{"compound": "BiSbSeTe2", "space_group": "C2/m", "method": "PET-OMat-S+D3(BJ) (machine-learned potential)", "ΔEf [eV/atom]": -0.25}
{"compound": "zinc zirconate", "space_group": "C2/m", "method": "PW91", "ΔEf [eV/atom]": -2.65}
{"compound": "zirconium titanate", "space_group": "Pmmm", "method": "PBE", "ΔEf [eV/atom]": -3.17, "lab value": "ZrTiO4 (alloy, Pbcn): formation enthalpy = -2024 kJ/mol, or -3.497 eV/atom (298 K, oxide-melt solution calorimetry)"}
{"compound": "In4Br3Cl", "space_group": "Cm", "method": "r2SCAN", "ΔEf [eV/atom]": -0.88}
{"compound": "Cd2SeS", "space_group": "Cm", "method": "PBEsol+D3", "ΔEf [eV/atom]": -0.63}
{"compound": "InGa2Al2PAs4", "space_group": "Cm", "method": "PBEsol+D3(BJ)", "remark": "doubtful: it includes the strain energy of another functional's geometry", "ΔEf [eV/atom]": -0.27}
{"compound": "LaYAl2O6", "space_group": "R32", "method": "SevenNet-0 (machine-learned potential)", "ΔEf [eV/atom]": -3.32}
{"compound": "CdZnO2", "space_group": "Cmmm", "method": "LDA", "ΔEf [eV/atom]": -1.32}
{"compound": "beta-NaFeO2-type magnesium silicon nitride", "method": "PBE", "ΔEf [eV/atom]": -1.17}
{"compound": "InSbGaAl2As5", "space_group": "Cm", "method": "PBEsol", "ΔEf [eV/atom]": -0.15}
{"compound": "Si3Ge2C3", "space_group": "Fmm2", "method": "LDA", "ΔEf [eV/atom]": 0.31}
{"compound": "CdSiCTe", "space_group": "P3m1", "method": "PBEsol", "ΔEf [eV/atom]": 0.67}
{"compound": "Ru2IrCo", "space_group": "I4/mmm", "method": "SevenNet-l3i5 (machine-learned potential)", "ΔEf [eV/atom]": 0.06}
{"compound": "ZnIn2Te2Se2", "space_group": "Fmm2", "method": "PBEsol", "ΔEf [eV/atom]": -0.43}
{"compound": "antifluorite dimagnesium silicide", "method": "SCAN", "remark": "doubtful: it includes the strain energy of another functional's geometry", "ΔEf [eV/atom]": -0.19, "lab value": "formation enthalpy = -67 kJ/mol"}
{"compound": "GeSiO4", "space_group": "I41md", "method": "PBE", "remark": "doubtful: it includes the strain energy of another functional's geometry", "ΔEf [eV/atom]": -2.07}
{"compound": "B20 iron monosilicide", "method": "PBE", "ΔEf [eV/atom]": -0.48, "lab value": "formation enthalpy = -19 kcal/mol (298 K)"}
{"compound": "tripotassium phosphide", "space_group": "P63/mmc", "method": "PBEsol", "remark": "doubtful: it includes the strain energy of another functional's geometry", "ΔEf [eV/atom]": -0.22}
{"compound": "TiSnSe4", "space_group": "P-3m1", "method": "PBE+D3(BJ)", "ΔEf [eV/atom]": -0.71}
{"compound": "vanadium trichloride", "space_group": "R-3", "system": "freestanding sheet, 1L", "method": "PBE+D3(BJ)", "ΔEf [eV/atom]": -1.27}
{"compound": "HfZrN2", "space_group": "P-6m2", "method": "PBEsol", "ΔEf [eV/atom]": -1.93}
{"compound": "Ti2MnB6", "space_group": "R-3m", "method": "r2SCAN+rVV10", "remark": "doubtful", "ΔEf [eV/atom]": -0.80}
{"compound": "HfTiS2Se2", "space_group": "Cm", "system": "freestanding sheet, 1L", "method": "PBE+D3(BJ)", "ΔEf [eV/atom]": -1.27}
{"compound": "Al6Ga2P7Sb", "space_group": "Cm", "method": "LDA", "remark": "doubtful: it includes the strain energy of another functional's geometry", "ΔEf [eV/atom]": -0.46}
{"compound": "LiGe", "space_group": "I41/a", "method": "PBE", "ΔEf [eV/atom]": -0.28}
{"compound": "CsK5Cl6", "space_group": "C2/m", "method": "PBE", "ΔEf [eV/atom]": -2.00}
{"compound": "In2GaPAs2", "space_group": "Imm2", "method": "MACE-MPA-0 (machine-learned potential)", "ΔEf [eV/atom]": -0.27}
{"compound": "Al3InS6", "space_group": "R3", "method": "revPBE", "remark": "doubtful: it includes the strain energy of another functional's geometry", "ΔEf [eV/atom]": -0.80}
{"compound": "ZrMoN2", "space_group": "P-6m2", "method": "PBEsol", "ΔEf [eV/atom]": -1.11}
{"compound": "tantalum monophosphide", "space_group": "I41md", "method": "PET-MAD-S 1.6+D3(BJ) (machine-learned potential)", "ΔEf [eV/atom]": -1.06}
{"compound": "BaPb2As2O8", "space_group": "P1", "method": "SevenNet-0 (machine-learned potential)", "ΔEf [eV/atom]": -1.67}
{"compound": "AuCuSnBi", "space_group": "P3m1", "method": "r2SCAN", "remark": "doubtful: it includes the strain energy of another functional's geometry", "ΔEf [eV/atom]": 0.01}